Compound	Space group	Case	Theory	Remark	Result	expt.
cubic strontium fluoride	Fm-3m	(311)-oriented surface, 10.6 Å film	DFT-PBE	-	electron affinity 1.56 eV	-
InGaAl2O6	Cm	-	DFT-PBE	-	lattice constant a 12.51 Å; lattice constant b 3.102 Å; lattice constant c 5.902 Å; β of the conventional cell 102.8 °	-
SrCu2Sb2	P4/nmm	(100)-oriented surface, 4.5 Å film	DFT-r2SCAN	-	surface energy 0.59 J/m²	-
copper diselenide	Pnnm	Cd dopant on a Cu site, 1 in 8	DFT-PBEsol	-	lattice constant a 5.008 Å; lattice constant b 6.189 Å; lattice constant c 3.779 Å; mean distance from the doped site to its 6 nearest neighbours 2.754 Å; change in volume per atom 3.477 %	-
NaAgSc2Te3Se	P4/mmm	-	DFT (LDA)	-	density of states within about 0.4 eV of the Fermi level 0.289 states/eV per atom	-
AgTlSe	Pnma	-	DFT-r2SCAN	-	volume 24.8 Å³ per atom	volume 25.11 Å³/atom (diffraction)
BaSrMoO4	I4mm	-	DFT-PBEsol	-	density of states within about 0.4 eV of the Fermi level 0.364 states/eV per atom	-
NiSb2	Pnnm	(010) surface, 9.4 Å film	DFT-PBEsol	-	work function 4.59 eV	-
Ta2MoCo	Fm-3m	(110)-oriented surface, 8.9 Å film	DFT (LDA)	-	density of states within about 0.2 eV of the Fermi level 0.935 states/eV per atom; spin polarisation near the Fermi level 8.13 %; largest spin moment on one atom 0.622 μB	-
NbMoSSe3	P3m1	neutral Nb vacancy, 24-atom cell	PBE+D3(BJ)	-	density of states within about 0.4 eV of the Fermi level 0.251 states/eV per atom	-
In2AsSb	P3m1	neutral In vacancy (next to 1 As and 3 Sb), 36-atom cell, from the pure elements	DFT (LDA)	doubtful: it includes the strain energy of another functional's geometry	formation energy 2.15 eV	-
In2Ga3AlSb6	Cm	-	r²SCAN+D4	doubtful: the gap is so narrow that the bands may be inverted	hole mass (harmonic mean over directions) 0.086 m_e	-
2H beta-gallium selenide	-	2D sheet, 1 layer	DFT (LDA)	-	cleavage energy 0.15 J/m²	-
Na2CuInP2	-	(001)-cut slab, about 7 Å thick, with Hg for the outermost Na	DFT-PBE	-	work function 4.94 eV	-
NaLaZr2O6	Imm2	Br dopant on an O site (site 2 of 3), 1 in 18	DFT-r2SCAN	-	substitution energy 5.08 eV	-
Mg6S2Se3Te	P3m1	P substituting for S (site 1 of 2), 1 in 6	DFT-PBEsol	doubtful: the moment doesn't fit the electron count, so bands are partly filled on this k-mesh	net spin moment of the cell 0.556 μB; largest spin moment on one atom 0.142 μB	-